[r2SCAN+rVV10] LaLuAg2Te4 [Cmm2, No. 35]: formation energy = -1.1 eV per atom
[DFT (r2SCAN)] LaCuIn [P-62m, No. 189]: resistivity at 300 K = 75 μΩ cm
[r2SCAN, of the electrons alone, at long wavelengths] PbZrS3 [Pnma, No. 62]: refractive index = 3.282, birefringence = 0.015
[Boltzmann equation in PET-OMAD, on a structure that the potential relaxed and DFT didn't] Cs2GeSbAs [C2/m, No. 12], temperature: 300: share of the lattice thermal conductivity that is tunnelling between modes at 300 K by the Boltzmann equation in a learned potential = 19 %, share of the heat-carrying phonons' scattering that is by four-phonon collisions at 300 K by the Boltzmann equation in a learned potential = 19 %, free path beyond which half of the heat is carried at 300 K by the Boltzmann equation in a learned potential = 8.3 nm
[DFT (r2SCAN)] KRh2B2 [I4/mmm]: density = 4.94 g/cm³, energy above competing phases = 30 meV/atom, cohesive energy = 5.14 eV/atom, states at Fermi level = 0.23 per eV per atom
[PBE0] V2O5 [Pmmn]: volume = 14 Å³ per atom [experiment: volume 12.65 Å³/atom (diffraction)]
[r2SCAN+rVV10] Pd2ZrTe2 [I-42d]: formation energy = -0.7 eV per atom
[r2SCAN+rVV10] BaNb2WSe6 [P-62m, No. 189]: volume = 26 Å³ per atom
[DFT (r2SCAN)] NaLi2AlAs2 [I-42d]: net magnetic moment = 0.0 μB per atom
[a learned potential, harmonic, on a structure that the potential relaxed and DFT didn't] Pb2GeS3 [P-1, No. 2]: lowest optical phonon at Γ (negative if imaginary) by a learned potential = -62 cm⁻¹, highest phonon at Γ without the LO shift by a learned potential = 256 cm⁻¹, lowest phonon among the waves that double the cell (negative if imaginary) by a learned potential = -48 cm⁻¹, most imaginary phonon (negative, or 0 if there is none) by a learned potential = -62 cm⁻¹, top of the phonon spectrum by a learned potential = 265 cm⁻¹
[DFT (r2SCAN)] ThRh3B [P-6m2, No. 187]: volume = 16 Å³ per atom
[r2SCAN+rVV10] H2Si2O3 [P6mm, No. 183]: density = 1.60 g/cm³, energy above competing phases = 64 meV/atom, cohesive energy = 5.17 eV/atom [experiment: H2Si2O3 (R-3): density 1.88 g/cm³ (293 K)]
[DFT (r2SCAN)] CaNH [R3m]: density-of-states mass of the electrons = 1.19 mₑ, electron mass in the lightest direction = 0.44 mₑ, electron mass in the heaviest direction = 0.52 mₑ, electrons' distance to the next band at their edge = 4.44 eV, density-of-states mass of the holes = 1.36 mₑ, hole mass in the lightest direction = 0.80 mₑ
[hybrid DFT (HSE06)] alpha-Cs3Sb2Cl9 [P-3m1]: theoretical band gap = 2.9 eV [experiment: optical gap 2.86 eV (295 K, UV-vis absorption)]
[DFT (r2SCAN)] MgSO4 [I4_1/amd, No. 141]: formation energy = -2.0 eV per atom [experiment: MgSO4 (phase not stated): formation enthalpy -1278 kJ/mol (298 K)]
[r2SCAN, from the Fermi surface] MnCuAs2 [P-3m1, No. 164]: mean plasma frequency = 4.80 eV
[DFT (r2SCAN)] NaSr2IO6 [R-3, No. 148]: electronic permittivity = 3.20
[r2SCAN+rVV10] Sc2BC2 [I4/mmm, No. 139]: volume = 12 Å³ per atom
[r2SCAN, from the optical spectrum] Sr2Pt4As3 [I-4m2, No. 119]: plasma energy of the free electrons = 3.11 eV
[r2SCAN+rVV10] Au2HgP2 [Cmcm]: volume = 21 Å³ per atom
[DFT (r2SCAN)] C15 TaBe2: resistivity at 300 K of a square wire 8 nm wide in r2SCAN = 44.0 μΩ cm
[DFT (r2SCAN)] KBaSb [F-43m, No. 216]: density = 3.53 g/cm³, energy above competing phases = 40 meV/atom, cohesive energy = 2.79 eV/atom
[r2SCAN+rVV10] CsNaSb2S4 [P2/c, No. 13]: volume = 29 Å³ per atom
[r2SCAN, from the Fermi surface] Cu3Zr5Te12 [P2/m]: mean plasma frequency = 1.57 eV
[r2SCAN, from the optical spectrum] MgPdGa [Pnma, No. 62]: plasma energy of the free electrons = 5.36 eV
[DFT (r2SCAN)] NiSi4 [P3m1, No. 156]: net magnetic moment = 0.0 μB per atom
[DFT (r2SCAN)] BaSrLaGaO5 [Ima2], no spin: density = 6.00 g/cm³, cohesive energy = 5.69 eV/atom
[DFT (r2SCAN)] IO2F [Cc, No. 9]: static dielectric constant = 8
[DFT (r2SCAN)] YAgS2 [P2_1/c, No. 14]: theoretical least direct gap = 2.11 eV
[DFT (r2SCAN)] RbNbPdAs2 [I-4m2]: formation energy = -0.7 eV per atom
[r2SCAN+rVV10] hexagonal BaBr2: density = 4.92 g/cm³, energy above competing phases = -832 meV/atom, cohesive energy = 4.28 eV/atom [experiment: BaBr2 (Pnma): cohesive energy 275.8 kcal/mol; BaBr2 (orthorhombic, Pnma): density 4.886 g/cm³]
[PBEsol, harmonic] alpha-LiGaO2: lowest optical phonon at Γ (negative if imaginary) by PBEsol = 208 cm⁻¹, highest phonon at Γ without the LO shift by PBEsol = 567 cm⁻¹, lowest phonon among the waves that double the cell (negative if imaginary) by PBEsol = 74 cm⁻¹, most imaginary phonon (negative, or 0 if there is none) by PBEsol = 0 cm⁻¹, top of the phonon spectrum by PBEsol = 653 cm⁻¹, mean phonon frequency by PBEsol = 357 cm⁻¹